{"formula": "PbSc2RuO6", "sg": "R3", "xc": "DFT-r2SCAN", "volume [Å3/atom]": 12.7}
{"formula": "GaAl4P2As3", "sg": "#44", "xc": "DFT (LDA)", "volume [Å3/atom]": 21.3}
{"formula": "stannite Cu2HgSnS4", "case": "uniaxially strained by +1% along [110]", "xc": "DFT-r2SCAN", "volume [Å3/atom]": 21.4}
{"formula": "γ-P3N5", "sg": "Imm2", "xc": "DFT-PBEsol", "volume [Å3/atom]": 9.4, "expt.": "volume 9.25 Å³/atom (diffraction)"}
{"formula": "RbNa4AuP2", "sg": "#166", "xc": "SCAN+rVV10", "volume [Å3/atom]": 24.9}
{"formula": "MgCdZn2Te4", "sg": "#111", "xc": "DFT-r2SCAN", "volume [Å3/atom]": 31.5}
{"formula": "CsO4I", "sg": "#141", "xc": "SevenNet-0+D3(BJ) (machine-learned potential)", "volume [Å3/atom]": 22.6, "expt.": "CsO4I (Pnma): volume 21.20 Å³/atom (diffraction)"}
{"formula": "PtCuAgSb", "sg": "#216", "xc": "DFT-HSE06", "volume [Å3/atom]": 17.0}
{"formula": "PtN2O2", "sg": "#166", "xc": "DFT (LDA)", "remark": "doubtful: it relaxed to a cell whose proportions differ from the given one's by over 8%", "volume [Å3/atom]": 12.7}
{"formula": "GeS", "sg": "#11", "xc": "DFT (LDA)", "volume [Å3/atom]": 22.5, "expt.": "GeS (Pnma): volume 20.48 Å³/atom (diffraction)"}
{"formula": "Ga3AlN4", "sg": "#6", "xc": "DFT-r2SCAN", "volume [Å3/atom]": 11.1}
{"formula": "ScLa2Zn3", "sg": "P4/mmm", "xc": "N12", "volume [Å3/atom]": 23.1}
{"formula": "CaMgRh2C2", "sg": "#69", "xc": "HISS", "volume [Å3/atom]": 14.6}
{"formula": "Pt7Ni2", "sg": "#162", "xc": "HSE12s", "remark": "doubtful", "volume [Å3/atom]": 14.7}
{"formula": "Ge4AsP3", "sg": "#107", "case": "P = 9 GPa", "xc": "DFT-r2SCAN", "volume [Å3/atom]": 16.9}
{"formula": "Cs3SO4H", "sg": "P-43m", "xc": "vdW-DF2", "volume [Å3/atom]": 24.1}
{"formula": "Pb3Sn2Se4Te", "sg": "R3m", "xc": "DFT (LDA)", "volume [Å3/atom]": 27.4}
{"formula": "InB3N4", "sg": "P-43m", "xc": "SevenNet-0 (machine-learned potential)", "volume [Å3/atom]": 8.2}
{"formula": "Zn2AlGa3O8", "sg": "#166", "xc": "DFT-PBEsol", "volume [Å3/atom]": 10.1}
{"formula": "V2B3", "sg": "#63", "case": "(001) in-plane biaxial strain of -1%", "xc": "DFT-HSE06", "volume [Å3/atom]": 8.0, "expt.": "unstrained V2B3 (Cmcm): volume 8.41 Å³/atom (diffraction)"}
{"formula": "NaMnSb", "sg": "#129", "xc": "DFT-HSE06", "remark": "not the ground state", "volume [Å3/atom]": 27.9}
{"formula": "SrCa3Ge2O8", "sg": "#6", "xc": "rigid-ion Morse (force field)", "volume [Å3/atom]": 12.4}
{"formula": "KSnH", "sg": "#40", "case": "(001) in-plane biaxial strain of -3%", "xc": "DFT-HSE06", "remark": "doubtful: the cells may differ in a second way, such as a distortion that only some of them made, so their differences needn't come from the stated change", "volume [Å3/atom]": 27.7}
{"formula": "Rb2Zn2OSe2", "sg": "C2/m", "xc": "DFT-PBEsol", "volume [Å3/atom]": 23.4}
{"formula": "RuCd2", "sg": "#123", "xc": "DFT-HSE06", "volume [Å3/atom]": 21.3}
{"formula": "SiGe", "sg": "#8", "case": "P = 3 GPa", "xc": "DFT-PBEsol", "volume [Å3/atom]": 20.6}
{"formula": "Ba2SeH2", "sg": "#164", "case": "P = 8 GPa", "xc": "DFT (LDA)", "volume [Å3/atom]": 21.8}
{"formula": "MoPt", "sg": "#51", "xc": "PET-MAD-S 1.6 (machine-learned potential)", "volume [Å3/atom]": 15.1}
{"formula": "PNO2Br6", "sg": "#12", "xc": "HSE06+D3(BJ)", "volume [Å3/atom]": 25.0}
{"formula": "K2RbScI6", "sg": "#146", "xc": "r2SCAN0", "volume [Å3/atom]": 47.0}
{"formula": "BaSrTa2N2Se4", "sg": "#107", "xc": "DFT-r2SCAN", "volume [Å3/atom]": 22.5}
{"formula": "CsTaF3", "sg": "#221", "xc": "DFT-PBEsol", "volume [Å3/atom]": 16.2}